Crystal  Symmetry  Case  Functional  Remark  Result  measured
Li3AgIn2Cl6  #5  -  PBEsol  -  average high-frequency dielectric constant 4.250; zero-frequency electronic refractive index (directional average) 2.062  -
chalcopyrite copper indium ditelluride  -  applied [110]–[001] shear of +3.6%  revTPSS  doubtful: the gap is so narrow that the bands may be crossed or inverted  theoretical E_g 0.14 eV  unstrained CuInTe2 (I-42d): band gap = 1.06 eV
InGa2Al3Sb6  #156  3 GPa  r2SCAN+D3(BJ)+SOC  -  theoretical E_g 0.39 eV  -
TaRuNiAl  #99  -  WC  -  theoretical E_g 0.00 eV  -
Mg3CuAg2  P4/mmm  on the lattice of Mg3AuAg2  PBEsol  -  bulk resistivity at room temperature 4.9 μΩ·cm  -
Ca2O2Br3  C2/m  -  r²SCAN  -  volume 25.5 Å³/atom  -
ZrPt2S5Se  Cm  -  HSE06  -  theoretical E_g 1.13 eV  -
In4GaN5  C2/m  -  PET-OMat-S (machine-learned potential)  without LO-TO splitting  highest optical phonon frequency at Γ 534 1/cm  -
Ba2SeH2  #164  -  r²SCAN  -  unit cell dimension a 4.593 angstrom; unit-cell parameter c 7.518 angstrom; calculated density 4.299 g/cc; average nearest-neighbour interatomic distance 2.829 angstrom; minimum distance from Ba to its nearest neighbors 2.715 angstrom; longest Ba bond length in the first coordination shell 2.808 angstrom  -
Ca4N2HI  #166  -  PET-MAD-S 1.6+D3(BJ) (machine-learned potential)  -  Hill-averaged shear modulus G_H 40.50 GPa; VRH Young's modulus 96.72 GPa; c11 135.3 GPa; c12 34.64 GPa; c13 22.83 GPa; c33 69.95 GPa  -
CaPtAs2O8  #12  biaxial ε_∥ = +1%, (001) plane  vdW-DF3-opt1  -  elastic strain energy 0.724 meV/atom; average in-plane stress (tensile positive) 1.082 GPa  -
ScSO  #64  -  r²SCAN  doubtful  conduction-band effective mass 0.74 mₑ  -
Sc3Ir3Co3Al2In  #44  -  r²SCAN  -  density of states within about 0.4 eV of the Fermi energy 0.325 states/eV per atom; largest normal-mode wavenumber at the simulation cell's Brillouin-zone center 341.9 1/cm; formation energy referenced to the F-43m phases of ScIrCoAl and ScIrCoIn 4.440 meV/atom  -
CdBeSSe  P3m1  -  r2SCAN+rVV10  -  volume 20.9 Å³/atom  -
Ba2HFI2  #115  [110] axis strained uniaxially by +0.8%  HSE06+BSE  -  refractive index at λ = 589 nm from the Bethe–Salpeter equation 2.254  -
Ca5NbO6  C2/m  -  PBEsol  -  heat of formation -2.72 eV atom⁻¹  -
WPtS3Se  #8  -  r2SCAN+rVV10  -  mean distance between the tungsten site and the 6 closest atoms 2.460 angstrom  -
Cu5Ge  #155  biaxial ε_∥ = +2.4%, (0001) plane  HSE06  -  minimum optical phonon frequency ω_min at the Γ point (imaginary modes negative) 99.26 1/cm  -
ZnAl4As4S  #160  biaxial ε_∥ = +2.4%, (0001) plane  PET-OMat-S (machine-learned potential)  -  volume 23.8 Å³/atom  -
HfTi2Al4  #139  -  PBEsol+DMFT  -  largest screened d-shell local moment in the paramagnetic phase 0.249 μ_B; largest instantaneous d-shell magnetic moment 1.664 μ_B; quasiparticle mass enhancement factor m*/m_b 1.183  -
AgCuZnSnTe4  I-4  -  PBEsol  without LO-TO splitting  highest optical phonon frequency at Γ 188 1/cm  -
Rb2HfBr4I2  #12  -  PBEsol+SOC  -  theoretical smallest direct gap 2.421 eV  -
orthorhombic OsB2  Pmmn  -  r²SCAN  -  electron-phonon coupling constant λ 0.486; average distance an electron travels between collisions at room temperature 6.828 nm  electron–phonon coupling constant = 0.41 (orthorhombic, ceramic, by McMillan's formula, heat capacity and Tc)
WMoS3Se  P3m1  -  r2SCAN+rVV10  -  volume 18.7 Å³/atom  -